{"formula": "calcium nitride", "sg": "#167", "case": "(101̄0) slab, film 3.5 angstroms in thickness", "xc": "DFT (r2SCAN)", "surface energy σ [J m-2]": 0.75}
{"formula": "ordered Sb₂S₀.₅Se₀.₅Te₂", "sg": "#160", "case": "oxygen-on-sulfur substitution, sublattice concentration 1/4", "xc": "r²SCAN+D3(BJ)", "cell length a [angstrom]": 4.207, "c lattice constant [angstrom]": 59.39, "avg. dopant–NN distance (6 neighbors) [angstrom]": 2.747, "ΔV/V (per-atom volumes) [%]": 0.739}
{"formula": "MgZrN₂", "case": "film, in (001) orientation,, approximately 11 Å in thickness, {11-20}-oriented with respect to the parent hexagonal axes", "xc": "DFT (PBEsol)", "electron affinity [eV]": 2.01}
{"formula": "PdNiCu2", "sg": "R-3m", "case": "(11-20) surface, 6.5 Å film", "xc": "AM05", "remark": "doubtful: it includes the strain energy of another functional's geometry", "surface energy σ [J m-2]": 2.28}
{"formula": "Hf2TiGe2", "sg": "P4/mbm", "xc": "DFT (PBEsol)", "elastic-constant Debye temperature TD [K]": 382.1}
{"formula": "Nb2VRu6Zn3", "sg": "Immm", "xc": "hybrid DFT (HSE06)", "average DOS within approximately ±0.4 eV of the Fermi level [states/eV per atom]": 0.631, "energy of mixing ΔE_mix (reference states: NbRu₂Zn and VRu₂Zn, both in space group Fm3̄m) [meV atom⁻¹]": 3.381}
{"formula": "NiCu₃", "sg": "#59", "case": "(001) slab, film 4.3 angstroms in thickness", "xc": "BEEF-vdW", "average DOS within approximately ±0.2 eV of the Fermi level [states/eV per atom]": 0.533}
{"formula": "CdZn₂S₃", "sg": "#8", "case": "neutral zinc-site vacancy (site 4 of 4), cell size N_atoms = 36", "xc": "DFT (PBEsol)", "remark": "doubtful: the moment doesn't fit the electron count, so bands are partly filled on this k-mesh", "total spin moment ms of the cell [μB]": 0.500, "maximum atom-resolved spin moment [μB]": 0.078}
{"formula": "ordered In₀.₂Ga₀.₈As₀.₂Sb₀.₈", "sg": "#8", "case": "(010) slab, film 8.6 angstroms in thickness", "xc": "HISS", "calculated minimum direct band gap [eV]": 1.621}
{"formula": "TiPd2In", "sg": "Fm-3m", "xc": "DFT (r2SCAN)", "cell volume per atom [Å^3/atom]": 16.4}
{"formula": "TaWCN", "sg": "#187", "case": "(112̄0) slab, film 4.4 angstroms in thickness", "xc": "r²SCAN+SOC", "E_vac − EF [eV]": 4.37}
{"formula": "IrPdNi₂Si₂", "sg": "#99", "case": "bismuth-on-silicon substitution (next to 1 Ir, 4 Ni and 4 Pd), sublattice concentration 1/8", "xc": "hybrid DFT (HSE06)", "remark": "doubtful: it includes the strain energy of another functional's geometry", "substitution energy E_sub [eV]": 2.84}
{"formula": "LaNiCuGa", "sg": "#160", "case": "(112̄0) slab, film 10.5 angstroms in thickness", "xc": "hybrid DFT (HSE06)", "average DOS within approximately ±0.2 eV of the Fermi level [states/eV per atom]": 0.614}
{"formula": "Li2CrF6", "sg": "P42/mnm", "case": "Pd substituting for Li, 1 in 8", "xc": "DFT (PBEsol)", "substitution energy E_sub [eV]": 5.09}
{"formula": "Sr₂IrZn₇", "sg": "#115", "case": "neutral strontium-site vacancy, 30-atom host supercell, chemical potentials taken from the elemental phases", "xc": "vdW-DF", "remark": "doubtful: it includes the strain energy of another functional's geometry", "E_f [eV]": 3.46}
{"formula": "ScCo4Zn", "sg": "F-43m", "case": "neutral Co-on-Zn antisite, 24-atom cell", "xc": "DFT (r2SCAN)", "avg. 1NN radial relaxation around the defect (+ outward, − inward) [angstrom]": -0.013, "largest host-atom relaxation distance [angstrom]": 0.034}
{"formula": "NbMoAs₄", "sg": "#10", "xc": "hybrid DFT (HSE06)", "calculated band gap [eV]": 0.00}
{"formula": "CaY₂ZrAs₄", "sg": "#10", "case": "neutral calcium antisite on the zirconium site, cell size N_atoms = 32", "xc": "SOGGA", "average DOS within approximately ±0.4 eV of the Fermi level [states/eV per atom]": 0.287}
{"formula": "SrNiSn₃", "sg": "#107", "case": "potassium-on-strontium substitution, sublattice concentration 1/5", "xc": "DFT (PBEsol)", "average DOS within approximately ±0.4 eV of the Fermi level [states/eV per atom]": 0.368}
{"formula": "Ge₃AsP₂", "sg": "#12", "case": "ultrathin sheet, layer count 2", "xc": "DFT-LDA", "electron affinity [eV]": 4.30}
{"formula": "ordered Mg₀.₅Hg₀.₅O", "sg": "#15", "xc": "DFT (PBEsol)", "hole effective mass (harmonic mean over directions) [m0]": 1.043, "G_VRH [GPa]": 40.86, "E_Hill [GPa]": 107.8, "ν_VRH": 0.319, "polycrystalline P-wave velocity [km/s]": 4.329}
{"formula": "HfTa5C6", "sg": "C2/m", "case": "Mn substituting for Ta (site 3 of 3), 1 in 15", "xc": "DFT (PBEsol)", "substitution energy E_sub [eV]": 2.67}
{"formula": "VW₃Cr₄", "sg": "#123", "case": "(110) slab, film 4.2 angstroms in thickness", "xc": "SevenNet-l3i5 (machine-learned potential)", "surface energy σ [J m-2]": 3.04}
{"formula": "Sc2PbHfO6", "sg": "R3", "case": "Mn substituting for Sc (site 2 of 2), 1 in 8", "xc": "hybrid DFT (HSE06)", "remark": "doubtful: the run may have ended in a false, metastable or unconverged electronic or spin state", "calculated largest gap near EF [eV]": 3.078, "calculated E_gap (HOMO-LUMO) [eV]": 3.078, "total spin moment ms of the cell [μB]": 2, "maximum atom-resolved spin moment [μB]": 1.964}
{"formula": "Ta₂NbW₅", "sg": "#139", "xc": "DFT (PBEsol)", "cell volume per atom [Å^3/atom]": 16.3}
{"formula": "LaAu₂GaSi", "sg": "#129", "case": "(100) slab, film 8.7 angstroms in thickness", "xc": "DFT (r2SCAN)", "average DOS within approximately ±0.2 eV of the Fermi level [states/eV per atom]": 0.544}
{"formula": "Ca4Al3Si", "sg": "Pmm2", "case": "neutral Ca vacancy (next to 3 Al and 4 Si), 32-atom cell, from the pure elements", "xc": "SevenNet-0 (machine-learned potential)", "E_f [eV]": 1.97}
{"formula": "MgLiCuSiSTe3", "sg": "P1", "xc": "hybrid DFT (HSE06)", "effective mass of electrons [m0]": 0.37}
{"formula": "Cs₂CuAuI₆", "sg": "#139", "case": "(100) slab, film 16.1 angstroms in thickness", "xc": "DFT (PBEsol)", "ionisation energy [eV]": 5.74}
{"formula": "orthorhombic magnesium germanium nitride", "sg": "#33", "case": "manganese-on-germanium substitution, sublattice concentration 1/8", "xc": "hybrid DFT (HSE06)", "remark": "doubtful", "calculated largest gap near EF [eV]": 1.857, "measured": "MgGeN2 (Pna21): band gap = 4.28 eV (film, optical transmittance)"}
{"formula": "CaHgSn", "sg": "#186", "xc": "HSE12s", "average DOS within approximately ±0.2 eV of the Fermi level [states/eV per atom]": 0.105}
{"formula": "HfRhCuZn", "sg": "#216", "case": "(110) slab, film 10.9 angstroms in thickness", "xc": "DFT-LDA", "E_vac − EF [eV]": 4.47}